DFT results

Compound; Space group; Functional; Remark; Result; experimental value
BaLuCuFeO5; P4mm, No. 99; r2SCAN+U; -; "rate of change of the band gap with pressure 5.4 meV/GPa; theoretical band-gap deformation potential dE_g/d ln V -0.53 eV; d ln M/d ln V 0.12; bulk modulus (K) 98.8 GPa"; -
C14H12BrNO; P-1, No. 2; r2SCAN+rVV10; -; "rate of change of the band gap with pressure -54.7 meV/GPa; theoretical band-gap deformation potential dE_g/d ln V 0.66 eV; theoretical hydrostatic deformation potential of the lowest direct gap (dE/d ln V) 0.66 eV; bulk modulus (K) 12.1 GPa"; -
FeOCl-type titanium nitride bromide; -; r2SCAN+rVV10; -; "rate of change of the band gap with pressure -4.4 meV/GPa; theoretical band-gap deformation potential dE_g/d ln V 0.14 eV; theoretical hydrostatic deformation potential of the lowest direct gap (dE/d ln V) 0.14 eV; bulk modulus (K) 31.7 GPa"; -
NaPb2IO6; Fm-3m; DFT (r2SCAN); -; "rate of change of the band gap with pressure 45.2 meV/GPa; theoretical band-gap deformation potential dE_g/d ln V -4.46 eV; theoretical hydrostatic deformation potential of the lowest direct gap (dE/d ln V) -4.46 eV; bulk modulus (K) 98.7 GPa"; -
antimony oxychloride; P2_1/c, No. 14; DFT (r2SCAN); -; "rate of change of the band gap with pressure -39.3 meV/GPa; theoretical band-gap deformation potential dE_g/d ln V 0.62 eV; theoretical hydrostatic deformation potential of the lowest direct gap (dE/d ln V) 0.41 eV; bulk modulus (K) 15.9 GPa"; -
SrBON; P2_1/c, No. 14; DFT (r2SCAN); -; "rate of change of the band gap with pressure 65.9 meV/GPa; theoretical band-gap deformation potential dE_g/d ln V -5.09 eV; theoretical hydrostatic deformation potential of the lowest direct gap (dE/d ln V) -5.09 eV; bulk modulus (K) 77.4 GPa"; -
Sr2ZnF6; Cmce; DFT (r2SCAN); -; "rate of change of the band gap with pressure 28.5 meV/GPa; theoretical band-gap deformation potential dE_g/d ln V -1.91 eV; theoretical hydrostatic deformation potential of the lowest direct gap (dE/d ln V) -1.85 eV; bulk modulus (K) 67.0 GPa"; -
antifluorite Rb2O; Fm-3m; r2SCAN+rVV10; -; "rate of change of the band gap with pressure 107 meV/GPa; theoretical band-gap deformation potential dE_g/d ln V -3.24 eV; theoretical hydrostatic deformation potential of the lowest direct gap (dE/d ln V) -4.94 eV; bulk modulus (K) 30.2 GPa"; -
NaSm3SiS7; P6_3, No. 173; DFT (r2SCAN); 4f levels left out; "rate of change of the band gap with pressure -22.4 meV/GPa; theoretical band-gap deformation potential dE_g/d ln V 1.59 eV; theoretical hydrostatic deformation potential of the lowest direct gap (dE/d ln V) 1.10 eV; bulk modulus (K) 71.3 GPa"; -
BaMo2O3(PO4)(P2O7); Cc, No. 9; r2SCAN+U; -; "rate of change of the band gap with pressure -10.3 meV/GPa; theoretical band-gap deformation potential dE_g/d ln V 0.58 eV; theoretical hydrostatic deformation potential of the lowest direct gap (dE/d ln V) 0.58 eV; d ln M/d ln V 0.02; bulk modulus (K) 56.6 GPa"; -
Mg4SnN4; P-1, No. 2; DFT (r2SCAN); -; "rate of change of the band gap with pressure 9.5 meV/GPa; theoretical band-gap deformation potential dE_g/d ln V -1.12 eV; theoretical hydrostatic deformation potential of the lowest direct gap (dE/d ln V) -1.12 eV; bulk modulus (K) 118 GPa"; -
β-tin selenide; -; r2SCAN+rVV10; -; "rate of change of the band gap with pressure -96.0 meV/GPa; theoretical band-gap deformation potential dE_g/d ln V 3.33 eV; theoretical hydrostatic deformation potential of the lowest direct gap (dE/d ln V) 2.78 eV; bulk modulus (K) 34.7 GPa"; SnSe (Pnma): bulk modulus 31 GPa (isothermal)
Au3TaSe4; P-43m; r2SCAN+rVV10; -; "rate of change of the band gap with pressure 64.8 meV/GPa; theoretical band-gap deformation potential dE_g/d ln V -2.26 eV; theoretical hydrostatic deformation potential of the lowest direct gap (dE/d ln V) 1.43 eV; bulk modulus (K) 34.9 GPa"; -
Al2TeS2; I4_1md, No. 109; r2SCAN+rVV10; -; "rate of change of the band gap with pressure -20.5 meV/GPa; theoretical band-gap deformation potential dE_g/d ln V 0.67 eV; theoretical hydrostatic deformation potential of the lowest direct gap (dE/d ln V) 1.99 eV; bulk modulus (K) 32.9 GPa"; -
alpha-platinum dioxide; P6_3mc, No. 186; r2SCAN+rVV10; -; "rate of change of the band gap with pressure -28.0 meV/GPa; theoretical band-gap deformation potential dE_g/d ln V 1.64 eV; theoretical hydrostatic deformation potential of the lowest direct gap (dE/d ln V) 0.33 eV; bulk modulus (K) 58.4 GPa"; PtO2 (Pa-3): bulk modulus 314 GPa
Ba5Bi2OTe; P4/mmm, No. 123; r2SCAN+rVV10; -; "rate of change of the band gap with pressure -47.3 meV/GPa; theoretical band-gap deformation potential dE_g/d ln V 1.63 eV; theoretical hydrostatic deformation potential of the lowest direct gap (dE/d ln V) 1.63 eV; bulk modulus (K) 34.6 GPa"; -